Calculated properties

At the r2SCAN level, hexagonal Sc₃Co intermetallic (space group P6₃/mmc) (remark: without LO-TO splitting) shows a highest phonon wavenumber at q = 0 (without LO–TO splitting) of 272 cm^-1.

At the PET-OMat-S (machine-learned potential) level, tetragonal magnesium tin nitride (space group I4̄2d) (remark: without LO-TO splitting) shows a highest phonon wavenumber at q = 0 (without LO–TO splitting) of 617 cm^-1.

According to r2SCAN, rhombohedral ordered ReSTe₀.₇₅Se₀.₂₅ (space group R3m) (+1% biaxial strain in (0001), no Poisson relaxation) (remark: without LO-TO splitting) has a highest phonon wavenumber at q = 0 (without LO–TO splitting) of 455 cm^-1.

According to PET-MAD-S 1.6 (machine-learned potential), tetragonal In₄GeBi₂S (space group I4̄2m) (using the In₄GeSb₂S cell parameters) (remark: without LO-TO splitting) has a highest phonon wavenumber at q = 0 (without LO–TO splitting) of 229 cm^-1.

According to r2SCAN, CaCdBr2 (space group R-3m) (remark: without LO-TO splitting) has a highest phonon wavenumber at q = 0 (without LO–TO splitting) of 242 cm^-1.

At the PBEsol level, rhombohedral RbK₄AuBi₂ intermetallic (space group R3̄m) (remark: without LO-TO splitting) shows a highest phonon wavenumber at q = 0 (without LO–TO splitting) of 146 cm^-1.

At the r2SCAN level, tetragonal Zn₂GeTe₄ (space group I4̄2m) (+1.5% strain applied along the [100] axis) (remark: without LO-TO splitting) shows a highest phonon wavenumber at q = 0 (without LO–TO splitting) of 225 cm^-1.

According to PBEsol, trigonal ordered HgSe₀.₅Te₀.₅ (space group P3m1) (uniaxial [11̄00] strain of +2.25%, laterally clamped) (remark: without LO-TO splitting) has a highest phonon wavenumber at q = 0 (without LO–TO splitting) of 161 cm^-1.

According to PBEsol, tetragonal AlB₂P₂As (space group I4̄m2) (remark: without LO-TO splitting) has a highest phonon wavenumber at q = 0 (without LO–TO splitting) of 694 cm^-1.

At the vdW-DF2 level, hexagonal HfWS₂Te₂ (space group P6̄m2) (remark: without LO-TO splitting) shows a highest phonon wavenumber at q = 0 (without LO–TO splitting) of 352 cm^-1.

According to MACE-MPA-0 (machine-learned potential), cubic NbNiCo₄ intermetallic (space group F4̄3m) (remark: without LO-TO splitting) has a highest phonon wavenumber at q = 0 (without LO–TO splitting) of 346 cm^-1.

According to r2SCAN+D3(BJ), trigonal Se (space group P3121) (remark: without LO-TO splitting) has a highest phonon wavenumber at q = 0 (without LO–TO splitting) of 235 cm^-1. Measurements on it find a highest zone-centre phonon of 237 cm⁻¹ (Raman-active A1 mode).

At the r2SCAN level, monoclinic Cd₃Hg₃Se₂Te₄ (space group Cm) (uniaxial [010] strain of +2.4%, laterally clamped) (remark: without LO-TO splitting) shows a highest phonon wavenumber at q = 0 (without LO–TO splitting) of 166 cm^-1.

According to LDA, tetragonal aluminium phosphide (space group P4₂/mnm) (under biaxial strain of -1.5% in the (100) plane) (remark: without LO-TO splitting) has a highest phonon wavenumber at q = 0 (without LO–TO splitting) of 474 cm^-1.

At the HSE06 level, CdY2Ag (space group P4/mmm) (-1.2% biaxial strain in the (001) plane) (remark: without LO-TO splitting) shows a highest phonon wavenumber at q = 0 (without LO–TO splitting) of 151 cm^-1.

At the PBEsol level, monoclinic HfTi₄Mn intermetallic (space group C2/m) (remark: without LO-TO splitting) shows a highest phonon wavenumber at q = 0 (without LO–TO splitting) of 285 cm^-1.